## InAsSSe3 (space group P1)
HSE results
atomic volume: 30 A^3/atom

## PtRh (space group Pmmn)
PET-OMAD-S (machine-learned potential) results
atomic volume: 14 A^3/atom

## CaZrO3 (space group R3c)
LDA results
atomic volume: 13 A^3/atom
measured: CaZrO3 (Pm-3m): volume 12.99 Å³/atom (diffraction)

## Ru5Ge (space group P2/m), -1% uniaxial strain along [010]
r2SCAN+SOC results
atomic volume: 14 A^3/atom

## WPtCu (space group P4/nmm), -1% biaxial strain in the (110) plane
r²SCAN results
atomic volume: 14 A^3/atom

## Cu2ZnGeTe4 (space group I-4)
LDA results
atomic volume: 26 A^3/atom

## BaPd2Sn2 (space group C2/m), +0.8% uniaxial strain along [100]
GGA-PBEsol results
atomic volume: 25 A^3/atom

## Zn3HgS4 (space group P-43m)
WC results
atomic volume: 21 A^3/atom

## In (space group R-3m)
PET-MAD-S 1.6 (machine-learned potential) results
atomic volume: 26 A^3/atom
measured: In (I4/mmm): volume 26.02 Å³/atom (diffraction)

## Pb2ClF5 (space group I4mm)
SCAN0 results
atomic volume: 24 A^3/atom

## KRb2YI6 (space group R-3)
LAK results
atomic volume: 49 A^3/atom

## MgPtPdAu (space group Pmmm)
r2SCAN+D3(BJ)-ATM results
atomic volume: 16 A^3/atom

## Ti3Cu4 (space group I4/mmm), -1% uniaxial strain along [001]
EAM (force field) results
remark: doubtful: it relaxed to a cell whose proportions differ from the given one's by over 8%
atomic volume: 14 A^3/atom
measured: unstrained Ti3Cu4 (I4/mmm): volume 13.86 Å³/atom (diffraction)

## ZrNbPd2Ga2 (space group Pm)
PET-OMat-S (machine-learned potential) results
atomic volume: 17 A^3/atom

## β-BeO, +4.5% uniaxial strain along [100]
r2SCAN+D3(BJ) results
atomic volume: 7 A^3/atom
measured: unstrained BeO (P42/mnm): volume 6.97 Å³/atom (diffraction)

## ScAlO3 (space group P21/m), -1.5% biaxial strain in the (100) plane
LDA results
atomic volume: 11 A^3/atom
measured: unstrained ScAlO3 (Pnma): volume 9.30 Å³/atom (283 K, diffraction)

## Cs5AuO2S (space group P4/mmm)
GGA-PBEsol results
atomic volume: 36 A^3/atom

## B3 BeS
rSCAN results
atomic volume: 14 A^3/atom

## InAl4As4Sb (space group I-4m2)
r²SCAN results
atomic volume: 25 A^3/atom

## CsVP2 (space group Fd-3m)
r2SCAN+D3(BJ)-ATM+SOC results
atomic volume: 32 A^3/atom

## Cs2AuCl (space group Cmcm), -1.2% biaxial strain in the (001) plane
PET-OMat-S+D3(BJ) (machine-learned potential) results
atomic volume: 41 A^3/atom

## antiperovskite Mn3PtN (space group Pm-3m)
r2SCAN+rVV10 results
remark: not the ground state
atomic volume: 12 A^3/atom
measured: volume 12.53 Å³/atom (diffraction)

## LiAg3I4 (space group I-42m)
optB88-vdW results
atomic volume: 36 A^3/atom

## CdZn3S4 (space group P3m1)
PET-MAD-S 1.6 (machine-learned potential) results
atomic volume: 21 A^3/atom